Computed values

compound & symmetry & case & functional & remark & calculated E$_{g}$^opt [eV] & measured \\
\hline
Ge & - & r2SCAN-optimized structure & G0W0 and the Wannier-Mott model, for the lowest exciton, which may be dark or indirect & with the binding by the Wannier–Mott model & 0.77 & - \\
orthorhombic CuGeO3 & Pmma & on the r2SCAN+rVV10 structure & r2SCAN+rVV10 with independent particles and r2SCAN+rVV10's gap, where absorption reaches 1 per μm & by direct transitions alone, 0.35 eV above the indirect gap & 2.00 & band gap = 3.5 eV (orthorhombic chain germanate, optical absorption) \\
Na2Ta4O11 & R-3c & on the r2SCAN structure & r2SCAN with independent particles and HSE06's gap, where absorption reaches 1 per μm & by direct transitions alone, 0.14 eV above the indirect gap & 5.19 & band gap = 4.3 eV (powder) \\
rock-salt LiI & - & geometry: r2SCAN-rVV10 & r2SCAN+rVV10 with independent particles and G0W0's gap, where absorption reaches 1 per μm & - & 6.56 & band gap = 6.1 eV (rock salt, mostly low-temperature values) \\